Simulation summary

non-SCC DFTB (tight binding) run on moganite (SiO₂), -1.5% biaxial strain parallel to (100) finished: volume per atom = 12.2 Å^3/atom; vs experimental value: unstrained SiO2 (C2/c): volume 12.67 Å³/atom (298 K, diffraction)
DFT-PBEsol run on cubic Rb₂SiH₆ (Fm3̄m) finished: volume per atom = 14.2 Å^3/atom
PBE0 run on W2SO5 (P4mm), +1.5% biaxial strain in the (110) plane finished: volume per atom = 19.7 Å^3/atom
DFT-r2SCAN run on monoclinic Ca₂Cu₄SeO₃ (Cm) finished: volume per atom = 14.0 Å^3/atom
OFR2 run on fluorite-type PtSn₂, +2.4% biaxial strain parallel to (110) finished: volume per atom = 22.8 Å^3/atom; vs experimental value: unstrained PtSn2 (Fm-3m): volume 22.25 Å³/atom (diffraction)
vdW-DF3-opt1 run on trigonal Sn₄TiS₄Se₆ (P3m1), +2.25% biaxial strain parallel to (0001) finished: volume per atom = 24.2 Å^3/atom
HSEsol run on cubic platinum cobalt silicide (PtCoSi) (F4̄3m) finished: volume per atom = 13.2 Å^3/atom
DFT (LDA) run on cubic Li₃PTe₄ (P4̄3m) finished: volume per atom = 35.2 Å^3/atom
DFT-r2SCAN run on monoclinic cesium potassium beryllium bromide (CsKBe₂Br₆) (Cm) finished: volume per atom = 32.4 Å^3/atom
BLYP run on tetragonal magnesium indium sulfide (MgIn₂S₄) (P4̄2m) finished: volume per atom = 27.5 Å^3/atom; vs experimental value: MgIn2S4 (Fd-3m): volume 21.80 Å³/atom (diffraction)
rMS-RPBEl run on trigonal In₃SbTe₂ (P3̄m1) finished: volume per atom = 29.4 Å^3/atom
r2SCAN+D3(BJ)-ATM run on orthorhombic lithium zinc arsenide (LiZnAs) (Cmc2₁) finished: volume per atom = 16.3 Å^3/atom
HISS+SOC run on YPtSn (P63mc) finished: volume per atom = 21.8 Å^3/atom
PET-MAD-S 1.6 (machine-learned potential) run on chalcopyrite MgSiN₂ finished: volume per atom = 10.6 Å^3/atom
N12 run on tetragonal copper manganese selenide (Cu₄MnSe₄) (I4̄2m) finished: volume per atom = 18.8 Å^3/atom
DFT-PBEsol run on Ba4SbCl5 (Immm) finished: volume per atom = 36.5 Å^3/atom
DFT-PBEsol run on tetragonal Mn-W compound Mn₂W (I4/mmm) (remark: doubtful: it relaxed to a cell whose proportions differ from the given one's by over 8%) finished: volume per atom = 12.5 Å^3/atom
r2SCAN+rVV10 run on hexagonal Zr-Ag-Ga compound ZrAgGa (P6₃/mmc) finished: volume per atom = 18.1 Å^3/atom
WC run on rock-salt AlN, +1% biaxial strain parallel to (001) finished: volume per atom = 8.4 Å^3/atom; vs experimental value: unstrained AlN (P63mc): volume 10.43 Å³/atom (diffraction)
DFT-PBEsol run on R-Nb₂O₅ (C2/m) finished: volume per atom = 13.9 Å^3/atom; vs experimental value: volume 14.64 Å³/atom (diffraction)
r2SCAN+D3(BJ)-ATM run on tetragonal lithium bismuth titanium oxide (LiBiTi₂O₆) (P4mm) finished: volume per atom = 12.5 Å^3/atom
MACE-MPA-0 (machine-learned potential) run on cubic Mn-Ga compound MnGa₄ (Im3̄m), at p = 4 GPa finished: volume per atom = 17.1 Å^3/atom
DFT-r2SCAN run on monoclinic ordered Ga₀.₂₅In₀.₇₅As (P2/m) finished: volume per atom = 22.3 Å^3/atom
r2SCAN-L run on CoPt (Pmma) finished: volume per atom = 13.5 Å^3/atom; vs experimental value: CoPt (P4/mmm): volume 13.34 Å³/atom (diffraction)